Computed values

Sr₂ZnTeO₆ [C2/m, monoclinic]; DFT-HSE06; calculated minimum direct energy gap: 3.60 eV; calculated E_g^SOC: 3.60 eV; theoretical density: 6.13 g/cm³; E_hull (compound itself excluded from the hull): 24 meV atom⁻¹ [experiment: band gap = 4.14 eV (powder, 298 K, diffuse reflectance)]
PbMg₄Ti₅O₁₆ [Cm, monoclinic]; r2SCANh; calculated minimum direct energy gap: 3.48 eV; calculated E_g^SOC: 3.38 eV; theoretical density: 4.56 g/cm³; E_hull (compound itself excluded from the hull): 92 meV atom⁻¹
cubic perovskite SrGeO₃; HSEsol; calculated minimum direct energy gap: 3.10 eV; theoretical density: 6.48 g/cm³; E_hull (compound itself excluded from the hull): 58 meV atom⁻¹ [experiment: smallest direct gap = 3.5 eV (cubic perovskite); SrGeO3 (triclinic, P-1): density = 4.47 g/cm³ (direct density measurement)]
ottemannite Sn₂S₃; HSE06+D3; calculated minimum direct energy gap: 1.10 eV; calculated E_g^SOC: 1.05 eV; theoretical density: 4.97 g/cm³; E_hull (compound itself excluded from the hull): 2 meV atom⁻¹ [experiment: band gap = 1.14 eV (powder, optical measurement), density = 4.806 g/cm³ (ottemannite, calculated from X-ray cell)]
Zn₅SeS₄ [I-4m2, tetragonal]; DFT-HSE06; calculated minimum direct energy gap: 3.11 eV; calculated E_g^SOC: 3.03 eV
zinc-blende ZnPo; DFT-HSE06; calculated minimum direct energy gap: 0.42 eV; calculated E_g^SOC: 0.00 eV; theoretical density: 7.10 g/cm³; E_hull (compound itself excluded from the hull): -366 meV atom⁻¹ [experiment: density = 7.2 g/cm³ (sphalerite)]
Ag₂ZnSiS₄ [Pmn2₁, orthorhombic]; DFT-HSE06; calculated minimum direct energy gap: 2.51 eV; calculated E_g^SOC: 2.51 eV; theoretical density: 4.30 g/cm³; E_hull (compound itself excluded from the hull): 14 meV atom⁻¹ [experiment: Ag2ZnSiS4 (Pc): optical gap = 3.28 eV (at an unstated temperature, by diffuse reflectance spectroscopy); Ag2ZnSiS4 (Pc): optical gap = 3.28 eV; Ag2ZnSiS4 (monoclinic, Pc): density = 4.366 g/cm³ (calculated from X-ray cell)]
Pt₄SeS₃ [P-4m2, tetragonal]; DFT-HSE06; calculated minimum direct energy gap: 1.63 eV; theoretical density: 10.26 g/cm³; E_hull (compound itself excluded from the hull): 11 meV atom⁻¹
Cd2In2O5 [Ima2]; DFT-HSE06; calculated minimum direct energy gap: 1.27 eV
PbIn₂O₅ [Pnma, orthorhombic]; DFT-HSE06; calculated minimum direct energy gap: 1.59 eV; calculated E_g^SOC: 1.58 eV; theoretical density: 7.98 g/cm³; E_hull (compound itself excluded from the hull): 99 meV atom⁻¹
Sm₂HgO₄ [C2/m, monoclinic]; DFT-HSE06 (remark: 4f levels left out); calculated minimum direct energy gap: 3.95 eV
BiSb₃Te₆ [R3m, rhombohedral]; DFT-HSE06; calculated minimum direct energy gap: 0.54 eV; calculated E_g^SOC: 0.12 eV [experiment: BiSb3Te6 (alloy, R-3m): band gap = 0.17 eV (FTIR absorption edge)]
SrO₃ [Aea2, orthorhombic]; DFT-HSE06; calculated minimum direct energy gap: 4.54 eV; theoretical density: 3.90 g/cm³; E_hull (compound itself excluded from the hull): 74 meV atom⁻¹
tetradymite-type Bi₂TeSe₂; DFT-HSE06; calculated minimum direct energy gap: 1.05 eV [experiment: Bi2TeSe2 (alloy, R-3m): band gap = 0.25 eV (ARPES at 10-80 K)]
paraelectric LiNbO3 [R-3c]; DFT-HSE06; calculated minimum direct energy gap: 4.06 eV [experiment: LiNbO3 (R3c): smallest direct gap = 4.12 eV (optical absorption)]
double perovskite Ca₂CrTaO₆; r2SCAN+U; calculated minimum direct energy gap: 2.90 eV